Calculated properties

Nb4Sr5O15 [P-3c1, No. 165] / PBE0 / volume: 13.2 Å³/atom; vs experimental value: volume 13.30 Å³/atom (293 K, diffraction)
rocksalt SrS / vdW-DF3-opt2 / volume: 26.9 Å³/atom; vs experimental value: volume 27.27 Å³/atom (diffraction)
CdNa2Ge2S6 [Cc, No. 9] / vdW-DF-cx / volume: 24.0 Å³/atom; vs experimental value: volume 23.99 Å³/atom (296 K, diffraction)
C15 LaPt2 [Fd-3m] / r2SCANh / volume: 19.8 Å³/atom; vs experimental value: volume 19.58 Å³/atom (diffraction)
braunite (Mn7SiO12) / vdW-DF-cx / volume: 10.3 Å³/atom; vs experimental value: volume 10.33 Å³/atom (diffraction)
Mn2BaP2 [I4/mmm, No. 139] / PBE / volume: 20.0 Å³/atom; vs experimental value: volume 21.29 Å³/atom (diffraction)
Ga2CaO4 [Pna21, No. 33] / PBE / volume: 13.6 Å³/atom; vs experimental value: volume 12.69 Å³/atom (diffraction)
spinel Cr2FeO4 / r2SCAN+U, at 300 K with vibrations / volume: 10.7 Å³/atom; vs experimental value: volume 10.50 Å³/atom (diffraction)